Computed values

* Al3B3P4As2 (P3m1, No. 156): LDA cell volume per atom 16 Å³ per atom
* PbCd2SeTe2 (Cm, No. 8), under uniaxial strain of +1.5% in the [010] direction, other dimensions fixed: r2SCAN nearest-neighbor distance averaged over all atoms 2.796 Å, shortest Te nearest-neighbour distance 2.856 Å, longest Te–neighbour distance in the first coordination sphere 3.112 Å
* SrNiP (P-6m2): LAK cell volume per atom 21 Å³ per atom
* TiAgCu4 (F-43m, No. 216), [001], [110] shear strain component = +4.5%: r2SCAN nearest-neighbor distance averaged over all atoms 2.510 Å, shortest Ti nearest-neighbour distance 2.774 Å, longest Ti–neighbour distance in the first coordination sphere 3.003 Å
* Mg2Zn3Se4Te (R3m, No. 160), under uniaxial strain of -1.2% in the [1-100] direction: r2SCAN calculated minimum direct band gap 1.054 eV
* Zr4PdAu (P4/mmm, No. 123): LDA average DOS within approximately ±0.2 eV of the Fermi level 0.523 states/eV per atom
* NaBaSF (P4/nmm, No. 129), under uniaxial strain of +2.4% in the [001] direction: r2SCAN unit cell dimension a 4.288 Å, c 9.916 Å, ρ_calc 3.850 g cm⁻³, nearest-neighbor distance averaged over all atoms 2.710 Å, shortest Ba nearest-neighbour distance 2.647 Å, longest Ba–neighbour distance in the first coordination sphere 2.647 Å
* CsRb5Cl2Br4 (C2/m): HSE06 average distance between Cs and its 6 nearest neighbours 3.559 Å, average distance between Rb and its 6 nearest neighbours 3.451 Å
* LaNaOSe (P4/nmm, No. 129): r2SCAN (remark: without LO-TO splitting) highest-frequency Γ mode without LO–TO splitting 457 1/cm
* Sn3GeSi2 (Imm2, No. 44): r2SCAN unit cell dimension a 4.251 Å, b lattice parameter 4.280 Å, c 18.25 Å, ρ_calc 4.851 g cm⁻³, nearest-neighbor distance averaged over all atoms 2.573 Å
* Sn5Ge2Si3 (Imm2), -2.4% biaxial strain in the (100) plane, other dimensions held: MACE-MPA-0 (machine-learned potential) elastic strain energy 14.07 meV/atom, average in-plane stress (tensile positive) -3.633 GPa
* CoBi2O6 (P-31m, No. 162), under uniaxial strain of +0.8% in the [0001] direction: r2SCAN calculated energy gap 0.0 eV
* Sc3Se2S2 (C2/m, No. 12): SevenNet-l3i5 (machine-learned potential) (remark: without LO-TO splitting) highest-frequency Γ mode without LO–TO splitting 283 1/cm
* TaCo2Al (Fm-3m), -2.25% biaxial strain in the (001) plane: HSE06 average DOS within approximately ±0.2 eV of the Fermi level 0.141 states/eV per atom, spin polarization around the Fermi energy 97.43 %, largest single-site spin moment (m_max) 1.346 μB, elastic strain energy 15.13 meV/atom, average in-plane stress (tensile positive) -8.193 GPa; vs measured: unstrained TaCo2Al (Fm-3m): ordered moment = 0.75 μB (for Co)
* La2PSe (P4/mmm, No. 123): PBEsol formation energy from the elements -1.8 eV/atom
* W4Si3Ge (C2/m): PBEsol (remark: doubtful: it relaxed to a cell whose proportions differ from the given one's by over 8%) elastic Debye temperature θ_D 360.3 K